[r²SCAN+rVV10] CsPdF6 (R-3): cell volume per atom = 16 Å³/atom
[r²SCAN+D4] (C3N3Cl3)(CCl4) (R3m): cell volume per atom = 22 Å³/atom
[HSEsol] ZnAl2S4 (Fd-3m): cell volume per atom = 18 Å³/atom; vs experimental value: volume 17.88 Å³/atom (diffraction)
[r²SCAN+U+rVV10] VO (P3m1): cell volume per atom = 10 Å³/atom; vs experimental value: VO (Fm-3m): volume 8.57 Å³/atom (diffraction)
[r²SCAN] Be2InF7 (C2/m): cell volume per atom = 16 Å³/atom
[r²SCAN] BaCu2Ge2 (C2/m): cell volume per atom = 22 Å³/atom
[r²SCAN] KNaCd2Bi2 (Amm2): cell volume per atom = 34 Å³/atom
[HSE06] Ca3FeO4 (R-3m): cell volume per atom = 13 Å³/atom